DFT results

| Compound | Space group | System | lab value | Method | Remark | Theoretical band gap [eV] |
|---|---|---|---|---|---|---|
| LuCo3NiB | P6/mmm | - | - | r²SCAN+rVV10 | - | 0.00 |
| Sr$_5$Ti$_2$N$_6$ | P$\bar{1}$ | - | - | HSE06 | - | 2.41 |
| K$_2$TeCl$_4$ | I4/mmm | - | - | HSE06 | - | 2.94 |
| Er$_2$TeSe$_2$ | Immm | - | - | HSE06 | 4f levels left out | 2.04 |
| Ca$_3$SnSe$_4$ | P4/mmm | - | - | G0W0 with spin-orbit coupling | - | 0.86 |
| PtTe2 | P-3m1 | - | PtTe2 (1T monolayer, P-3m1): band gap 0.51 eV (monolayer, film, scanning tunneling spectroscopy) | r²SCAN+D4 | - | 0.00 |
| Sr4CoTaO8 | Cmmm, No. 65 | - | - | HSE06 | - | 3.85 |
| MoSi2-type FeAl$_2$ | - | nonmagnetic calculation | - | r2SCAN | - | 0.34 |
| TlIn$_2$I$_3$ | P2$_1$/m | - | - | r²SCAN+rVV10 | - | 1.79 |
| RbSbS$_3$ | P2$_1$ | - | - | r²SCAN+rVV10 | - | 1.91 |
| Tb$_2$MgGe$_2$ | P4/mbm | - | - | r2SCAN | 4f levels left out | 0.00 |
| Bi$_3$ScS$_6$ | P2$_1$/m | nonmagnetic calculation | - | r2SCAN | - | 1.32 |